First-principles data

| formula | space group | method | remark | result | experiment |
|---|---|---|---|---|---|
| TaC/2.5 nm HfO2/0.5 nm SiO2 gate stack with 3 N in the O layer and 4 V in the contact atomic layer | - | Tsu-Esaki tunnelling with the PBEsol/HSE06 barrier and PBEsol band mass | - | log₁₀ of the gate dielectric leakage -5.22 A/cm² | - |
| Zr in Al at 550 °C and +1.5 GPa | - | GGA-PBEsol | positive pressure is hydrostatic tension | exchange activation energy 1.04 eV; ν0 5.48 THz | - |
| PbU2O7 | R-3m | r2SCAN meta-GGA | - | net magnetic moment μ 0.00 μB per atom | - |
| BP with Be impurities at 10^19 cm⁻³, grown at 1100 °C under conditions corresponding to 1 on a scale from anion-poor (0) to anion-rich (1) | - | VASP (PBEsol) | - | base-10 logarithm of the hole concentration per cm³ 18.87; acceptor energy level 0.0710 eV; base-10 logarithm of the compensating charge per cubic centimeter 15.44; supersaturation expressed as a chemical potential difference 0.0905 eV | - |
| Cd2AuPd | Fm-3m | GGA-PBE | - | computed band gap Eg 0.00 eV | - |
| CdCl2 | C2/m | r²SCAN+D4 | - | ρ_calc 3.90 g/cm^3; energy above the convex hull of competing phases 34 meV per atom | CdCl2 (R-3m): density 4.047 g/cm³ (298 K, specific gravity) |
| AgAlO2 | Pna21 | HSE06 hybrid DFT | - | computed band gap Eg 2.39 eV | band gap 2.95 eV (powder) |
| Sr3(BO3)As | P63/mmc | r2SCAN meta-GGA | - | ρ_calc 4.19 g/cm^3; energy above the convex hull of competing phases -52 meV per atom; E_coh 5.47 eV atom⁻¹ | - |